Ge2N2O in #36, (001) biaxial strain, ε = +2% by DFT-PBE (remark: doubtful) -> directionally averaged hole effective mass (harmonic mean) 1.593 m_e
MoHfSi in #62 by DFT-PBEsol -> length of lattice vector a 6.902 Å, cell length b 3.455 Å, lattice constant c 8.136 Å, density ρ 10.36 g/cm³, nearest-neighbor distance averaged over all atoms 2.566 Å
monoclinic hafnia by SevenNet-l3i5 (machine-learned potential) -> V/N 11.7 A^3/atom [observed: volume = 11.53 Å³/atom (diffraction)]
wurtzite GaP in P63mc by GW (G0W0@PBE) -> theoretical E_g (direct) 2.152 eV [observed: GaP (P63mc): band gap = 2.19 eV (nanostructure, film, 10 K, photoluminescence excitation)]
Li2SbNbO6 in #148, +0.75% [0001] uniaxial strain by MACE-MPA-0 (machine-learned potential) -> V/N 11.0 A^3/atom
ZrCs2BrI5 in #107 by r2SCAN+D3(BJ)-ATM -> E_f -1.78 eV/atom
rock-salt ytterbium telluride by DFT-r2SCAN -> V/N 30.9 A^3/atom [observed: volume = 32.31 Å³/atom (diffraction)]
As4P3Br3, sheet, +2.4% uniaxial strain along a shortest lattice vector, other dimensions held by HSE06@PBE -> theoretical E_g (direct) 1.402 eV
omega-tantalum by DFT-PBE -> frequency of the lowest Γ-point optical mode (negative values denote imaginary frequencies) -106.1 cm^-1
Al2ScYO6 in #164 by SevenNet-l3i5 (machine-learned potential) -> frequency of the lowest Γ-point optical mode (negative values denote imaginary frequencies) 118.4 cm^-1
alpha-aluminium phosphate, (11-20) biaxial strain, ε = -2.4% by DFT-r2SCAN (remark: doubtful) -> nearest-neighbor distance averaged over all atoms 1.558 Å, out-of-plane strain normal to (11-20) 1.077 %
Ta2O5 (tantala) in #25 by DFT-r2SCAN -> V/N 12.5 A^3/atom [observed: Ta2O5 (Pmmm): volume = 12.73 Å³/atom (diffraction)]
ordered AlP0.6As0.4 in #119, (110) biaxial strain, ε = -1.5% by GFN1-xTB (tight binding) -> E_strained − E_unstrained 2.906 meV atom⁻¹, average in-plane stress (tensile positive) -1.480 GPa
Ba2PbSnO6 in P4/mmm by MS2 (remark: doubtful) -> DOS near E_F (about ±0.2 eV) 0.197 states/eV per atom
wurtzite Si0.5Ge0.5 by PBE0 -> theoretical E_g (direct) 1.638 eV
ScGe2SbTe5 in #156, (0001) biaxial strain, ε = +1% by rev-vdW-DF2 -> out-of-plane strain normal to (0001) -0.801 %